Simulation summary

With r²SCAN, we obtain for Rh3Al (space group #139) a formation energy of -0.52 eV/atom.

Calculations on CaMn2O4 (space group Fddd) with r2SCAN+U yield a formation energy of -2.42 eV/atom.

With r2SCAN+rVV10, we obtain for LiGa4As3Se2 (space group #119) a formation energy of -0.67 eV/atom.

Calculations on Ir2Pt2Cu (space group #164) with r²SCAN yield a formation energy of 0.01 eV/atom.

Calculations on 4H-InN (space group P63mc) with r2SCAN+rVV10 yield a formation energy of -0.14 eV/atom. When InN (wurtzite, P63mc) is measured, the formation enthalpy is -21 kJ/mol (298 K).

Calculations on Ta7Al (space group #229) with r²SCAN yield a formation energy of -0.07 eV/atom.

With r²SCAN, we obtain for Bi2WO6 (space group C2/m) a formation energy of -1.82 eV/atom. When Bi2WO6 (Pca21) is measured, the formation enthalpy is -1441 kJ/mol (oxide-melt solution calorimetry).

With r²SCAN, we obtain for Ti7Nb2N9 (space group #225) a formation energy of -1.76 eV/atom.

Calculations on Zn3Al2GeSe8 (space group P-4) with r2SCAN+rVV10 yield a formation energy of -0.78 eV/atom.

Calculations on 3R-tantalum disulfide with vdW-DF-cx yield a formation energy of -1.13 eV/atom. As measured, TaS2 (phase not stated) has a formation enthalpy of -84.6 kcal/mol (298 K).

Calculations on Y2AcS4 (space group Cmcm) with GGA-PBEsol yield a formation energy of -2.19 eV/atom.

With r²SCAN, we obtain for AlReO4 (space group #12) a formation energy of -2.38 eV/atom.

With r²SCAN, we obtain for Ca6FeCrN6 (space group Amm2) a formation energy of -1.01 eV/atom.

Calculations on Pd3Au7 (space group #12) with r²SCAN yield a formation energy of -0.10 eV/atom.

Calculations on Sr2AuO2Cl (space group R-3m) with r²SCAN yield a formation energy of -2.32 eV/atom.

Calculations on WCrSn (space group #139) with r²SCAN yield a formation energy of 0.18 eV/atom.